DFT results

BaGeSiO5 (space group P21/m, monoclinic) by HSE06 hybrid DFT => theoretical electronic band gap 5.69 eV
Cd2GeAs4 (space group Pnma) by DD-RSH-CAM with r²SCAN's spin-orbit coupling => theoretical electronic band gap 0.70 eV
NiCrP2S6 (space group P21, monoclinic) by HSE06 hybrid DFT => theoretical electronic band gap 1.11 eV
SrPd3Ti4O12 (space group Im-3, cubic) by HSE06 hybrid DFT => theoretical electronic band gap 2.08 eV
Mn(AsF6)2 (space group R-3) by r²SCAN+U+rVV10 => theoretical electronic band gap 4.14 eV
ZnGeI2Br4 (space group C2/c, monoclinic) by HSE06 hybrid DFT => theoretical electronic band gap 3.64 eV
Ta5O8 (space group P4/m) by r²SCAN+rVV10 => theoretical electronic band gap 0.00 eV
Cs3Sc8Zr4O8N8 (space group Cm, monoclinic) by r²SCAN+rVV10 => theoretical electronic band gap 0.00 eV
NaLaMgTeO6 (space group P21, monoclinic) by r2SCAN meta-GGA => theoretical electronic band gap 3.68 eV
CaLaAlHfO6 (space group P21, monoclinic) by HSE06 hybrid DFT => theoretical electronic band gap 6.61 eV
Ge2S3 (space group R-3, rhombohedral) by HSE06 hybrid DFT => theoretical electronic band gap 2.50 eV
FeVSi2O6 (space group Pbcn, orthorhombic) by r²SCAN+U => theoretical electronic band gap 1.89 eV
GeW2AsSe4 (space group P-6) by HSE06 hybrid DFT => theoretical electronic band gap 1.34 eV
K2NiF4-type Rb2MgF4 by HSE06 hybrid DFT => theoretical electronic band gap 8.74 eV
Lu2Sc2O4(OH)2Se (space group R-3m) by DD-RSH-CAM with spin-orbit coupling => theoretical electronic band gap 2.90 eV
Ba16Sr7PtU8O48 (space group I4/mmm, tetragonal) by HSE06 hybrid DFT => theoretical electronic band gap 2.85 eV
AlGeTe (space group R-3m, rhombohedral) by vdW-DF3-opt2 => theoretical electronic band gap 0.37 eV
Th5N6F2 (space group R-3m, rhombohedral) by HSE06 hybrid DFT => theoretical electronic band gap 2.74 eV
CaSnN2 (space group Pna21) by HSE06 hybrid DFT => theoretical electronic band gap 2.49 eV; vs expt.: CaSnN2 (R-3m): band gap 2.3 eV (UV-vis diffuse reflectance)
Pb4O3Br2 (space group Ccce, orthorhombic) by HSE06+D3 => theoretical electronic band gap 2.24 eV
AgHBrF (space group Cmc21, orthorhombic) by HSE06 hybrid DFT => theoretical electronic band gap 2.98 eV
Ca3LaGdTh3Br24 (space group Pm, monoclinic) by r²SCAN+rVV10 => theoretical electronic band gap 2.06 eV
double perovskite Sr2GdRuO6 by HSE06 hybrid DFT => theoretical electronic band gap 2.40 eV
Ni5Pt3 (space group R-3m, rhombohedral) by r2SCAN meta-GGA => theoretical electronic band gap 0.00 eV